Calculated properties

We ran HSE06@PBE on aluminum(III) oxide (R3m) (+2.4% uniaxial strain along [0001], other dimensions held) and found that its calculated band gap is 5.85 eV. Measurements on unstrained Al2O3 (phase not stated) find a band gap of 8.85 eV (perpendicular orientation).
We ran DFT (PBE) on Mo2SiGe3 (Pm) (+3% biaxial strain in the (001) plane) and found that its calculated band gap is 0.00 eV.
We ran GW (G0W0 from PBEsol) on cubic gallium mononitride and found that its calculated band gap is 2.92 eV. Measurements on GaN (F-43m) find a band gap of 3.23 eV (zincblende, direct, modulated photoreflectance).
When GaAlO3 (R-3c) is calculated with PBE0@PBE, the calculated band gap is 5.48 eV. In the lab, GaAlO3 (alloy, R-3c) shows a band gap of 6.45 eV (film, XPS energy-loss onset).
We ran PBE0 on LiCu₃Al₄O₈ (C2) and found that its calculated band gap is 3.57 eV.
We ran HSE06@PBE on ZnMgBr₂I₂ (Pmm2) and found that its calculated band gap is 3.28 eV.
We ran LDA (VWN) on zinc monoxide (F4̄3m) and found that its calculated band gap is 0.62 eV. In experiments on it, the band gap is 3.27 eV (zinc blende).
When ZnAl (Fd3̄m) is calculated with r2SCAN meta-GGA, the calculated band gap is 0.00 eV.